DFT results

crystal; symmetry; case; theory; remark; result; measured
PtCo4Pd; P2/m; on the lattice of MnCo4Pd; N12; -; "electronic density of states near the Fermi level (within about 0.2 eV) 0.884 states/eV per atom; spin polarization P close to the Fermi level -60.76 %; largest single-site spin moment (m_max) 1.681 Bohr magnetons"; -
Ca2VN3; C2/c; on the lattice of Ca2NbN3; r2SCAN; -; lowest optical phonon frequency at Γ (imaginary shown as negative) -286.7 cm^-1; -
In2GaTe3; P-3m1; -1% biaxial strain in the (0001) plane; r2SCAN; -; mean in-plane stress (negative in compression) -0.711 GPa; -
InSb3P2As2; Cm; -; r2SCAN; "doubtful: it relaxed to a cell whose proportions differ from the given one's by over 8%; without LO-TO splitting"; highest phonon wavenumber at q = 0 (without LO–TO splitting) 341 cm^-1; -
Sr2Ag2AsPO8; Amm2; +1% uniaxial strain along [010]; vdW-DF-cx; -; calculated energy band gap 1.64 eV; -
D022 TaNi3; I4/mmm; -3.6% biaxial strain in the (001) plane, other dimensions held; EAM (force field); without LO-TO splitting; highest phonon wavenumber at q = 0 (without LO–TO splitting) 330 cm^-1; -
Mg2Zn3Te5; I-4m2; +1.5% uniaxial strain along [110], other dimensions held; MACE-MPA-0 (machine-learned potential); -; "E_strained − E_unstrained 1.165 meV/atom; stress along the uniaxial loading direction (positive for tension) 0.778 GPa"; -
Zn2SnS4; I-42m; -; PET-OMat-S (machine-learned potential); -; bulk modulus K 35 GPa; -
Rb2Li2SeTe; P4mm; on the lattice of K2Li2SeTe; PBEsol; -; calculated min. direct gap 2.564 eV; -
Rb3LuBr5Cl; P1; -; PBEsol; -; heat of formation -1.98 eV atom⁻¹; -
B2 RhGa; -; -; LDA; without LO-TO splitting; highest phonon wavenumber at q = 0 (without LO–TO splitting) 198 cm^-1; -
Cu2ZnSnS4; I-4; -; PBEsol+D3(BJ); -; V/N 18.9 Å3/atom; volume 20.02 Å³/atom (293 K, diffraction)
CaNiOS; Cmc21; -; r2SCAN; -; "electronic density of states near the Fermi level (within about 0.4 eV) 0.803 states/eV per atom; highest Gamma-point phonon wavenumber of the calculated cell 520.4 cm^-1"; -
Ti2MoGe2; C2/m; -; r2SCAN; -; average Ge-site bond length (12 nearest neighbors) 2.893 Å; -
Ti2ZrC; C2/m; -; MS-B86bl; -; V/N 15.7 Å3/atom; -
LaTlOSe2; Aem2; -; PBEsol; -; "crystallographic density D_x 7.460 g/cm³; average distance from each atom to its closest neighbor 2.521 Å; a 13.36 Å; lattice parameter b 5.872 Å; unit-cell edge length c 5.872 Å; average Tl-site bond length (6 nearest neighbors) 2.839 Å"; -
GaAl3As3Sb; P3m1; -1.2% biaxial strain in the (0001) plane; HSE06; -; "a 4.044 Å; unit-cell edge length c 13.57 Å; crystallographic density D_x 4.298 g/cm³; average distance from each atom to its closest neighbor 2.480 Å; minimum first-shell coordination distance d_min of Sb 2.570 Å; longest Sb–X distance (X = first-shell neighbor) 2.657 Å"; -
SrCO3; R3m; +1.5% uniaxial strain along [0001]; PBEsol; -; V/N 12.8 Å3/atom; unstrained SrCO3 (Pnma): volume 12.84 Å³/atom (diffraction)
BaCa3Pd; Pm-3m; -; LDA; -; lowest optical phonon frequency at Γ (imaginary shown as negative) 40.23 cm^-1; -
Hf3TaS6TeSe; Cm; -; HSE06+D3(BJ); -; "electronic density of states near the Fermi level (within about 0.4 eV) 0.281 states/eV per atom; energy of mixing ΔE_mix (reference states: Hf3TaS6Se2 and Hf3TaS6Te2, both in space group C2/m) 2.817 meV/atom"; -
A15 Zr3Au; Pm-3n; -; HSE06; -; heat of formation -0.35 eV atom⁻¹; -
SrCaSbI; R3m; -; LAK; -; calculated energy band gap 1.64 eV; -
MgZn2S3; P3m1; on the lattice of MgCd2S3; PET-OMAD-S (machine-learned potential); without LO-TO splitting; highest phonon wavenumber at q = 0 (without LO–TO splitting) 329 cm^-1; -
MnZnSe2; P-4m2; -; rVV10+SOC; not the ground state; net magnetic moment μ 1.25 μB/atom; -